According to PET-OMat-S (machine-learned potential), cubic HfFe<sub>2</sub> in Fd-3m has a bulk elastic modulus of 114 GPa. At the EAM (force field) level, fcc Pd shows a bulk elastic modulus of 195 GPa. Experiment gives Pd (Fm-3m) a bulk modulus of 189 GPa (fcc). At the MACE-MPA-0 (machine-learned potential) level, trigonal Co<sub>3</sub>Ag<sub>2</sub>Cu in P3m1 shows a bulk elastic modulus of 127 GPa. At the MACE-MPA-0 (machine-learned potential) level, RbLaPb2O6 in P4/mmm shows a bulk elastic modulus of 108 GPa. According to DFT (PBEsol), monoclinic SbIn in C2/m has a bulk elastic modulus of 51 GPa. When SbIn (zincblende, F-43m) is measured, the bulk modulus is 47 GPa. At the PET-OMAD-S (machine-learned potential) level, trigonal Ge<sub>3</sub>S<sub>2</sub>Se in P-3m1 shows a bulk elastic modulus of 69 GPa. According to PET-OMAD-S (machine-learned potential), rock-salt YN in Fm-3m has a bulk elastic modulus of 157 GPa. According to DFT (LDA), gamma-Ni has a bulk elastic modulus of 259 GPa. When it is measured, the bulk modulus is 177 GPa (298 K). According to MACE-MPA-0 (machine-learned potential), tetragonal TiNiGe in P4/nmm has a bulk elastic modulus of 145 GPa. At the EAM (force field) level, orthorhombic FeCo<sub>2</sub>Pt in Pmm2 shows a bulk elastic modulus of 203 GPa. At the PET-OMat-S+D3(BJ) (machine-learned potential) level, In2GaP3 in I-4m2 shows a bulk elastic modulus of 70 GPa. At the DFT (LDA) level, TlGaPAs in Pmm2 shows a bulk elastic modulus of 66 GPa. At the DFT (PBEsol) level, InZn4As3 in P4/mmm shows a bulk elastic modulus of 43 GPa. At the DFT (PBEsol) level, rocksalt GdS (remark: not the ground state) shows a bulk elastic modulus of 94 GPa. When it is measured, the bulk modulus is 120 GPa. According to DFT (PBEsol), tetragonal Ge<sub>3</sub>C in P-4m2 has a bulk elastic modulus of 106 GPa. At the DFT (r2SCAN) level, layered hexagonal AlN in P6<sub>3</sub>/mmc (started as P63/mmc) shows a bulk elastic modulus of 223 GPa. As measured, AlN (P63mc) has a bulk modulus of 201 GPa. At the DFT (PBE) level, rock-salt ZrN in Fm-3m shows a bulk elastic modulus of 250 GPa. Experimentally, ZrN (Fm-3m) has a bulk modulus of 216 GPa (single crystal, from measured single-crystal elastic constants). At the MACE-MPA-0 (machine-learned potential) level, rhombohedral CuGaO<sub>2</sub> in R3m shows a bulk elastic modulus of 96 GPa. Measurements on CuGaO2 (delafossite, R-3m) find a bulk modulus of 202 GPa (powder). At the GFN1-xTB (tight binding) level, monoclinic ZrWS<sub>2</sub>Se<sub>2</sub> in Pm (remark: doubtful: it relaxed to a cell whose proportions differ from the given one's by over 8%) shows a bulk elastic modulus of 52 GPa. At the MACE-MPA-0 (machine-learned potential) level, tetragonal TiCo<sub>2</sub>Ga in P4/mmm shows a bulk elastic modulus of 173 GPa. According to PET-OMat-S (machine-learned potential), Al4PBi2Sb in Pmm2 has a bulk elastic modulus of 49 GPa. According to DFT (r2SCAN), cubic TaPt<sub>3</sub> in Pm-3m has a bulk elastic modulus of 282 GPa. At the MACE-MPA-0+D3(BJ) (machine-learned potential) level, trigonal Cd<sub>2</sub>HgZn<sub>3</sub>S<sub>6</sub> in P3m1 shows a bulk elastic modulus of 64 GPa. According to DFT (PBEsol), cubic LuYOsMg in F-43m has a bulk elastic modulus of 96 GPa.